Simulation summary

[DFT (LDA)] HgS in I-4m2: atomic volume = 24.7 A^3/atom [experiment: HgS (F-43m): volume 25.05 Å³/atom (diffraction)]
[PET-OMat-S (machine-learned potential)] Ru4CoPtAl6 in No. 123, under biaxial strain of -0.5% in the (001) plane: atomic volume = 13.4 A^3/atom
[r2SCAN+rVV10+SOC] La2Pd2AlInGa4 in No. 25: atomic volume = 20.5 A^3/atom
[DFT (PBEsol)] Fr2PdF6 in No. 225: atomic volume = 21.0 A^3/atom
[DFT (PBEsol)] In3NbO7 in No. 20: atomic volume = 12.5 A^3/atom
[EAM (force field)] Mg3WPd12 in No. 123: atomic volume = 16.0 A^3/atom
[DFT (r2SCAN)] Zr5MnRh4 in No. 123: atomic volume = 17.3 A^3/atom
[PET-OMat-S (machine-learned potential)] WSnPt2S8 in No. 12: atomic volume = 22.2 A^3/atom
[DFT (PBEsol)] Mg3Zn3S5Se in No. 1, uniaxially strained by +2.4% along [100]: atomic volume = 21.5 A^3/atom
[DFT (r2SCAN)] In2B3AsSb4 in No. 160: atomic volume = 23.1 A^3/atom
[hybrid DFT (HSE06)] Ruddlesden-Popper Sr2HfO4 in No. 139: atomic volume = 15.1 A^3/atom
[DFT (PBEsol)] AlPTe2Se2 in No. 1: atomic volume = 28.3 A^3/atom
[DFT (PBEsol)] LaAg5Se4 in No. 12, under biaxial strain of +0.8% in the (100) plane: atomic volume = 23.5 A^3/atom
[DFT (r2SCAN)] Li3SbS4 in I4/mmm: atomic volume = 17.6 A^3/atom
[DFT (r2SCAN)] W7Si in Fmmm: atomic volume = 15.5 A^3/atom
[DFT (LDA)] Pt3PdCo4 in P4mm, spins ferromagnetic: atomic volume = 12.5 A^3/atom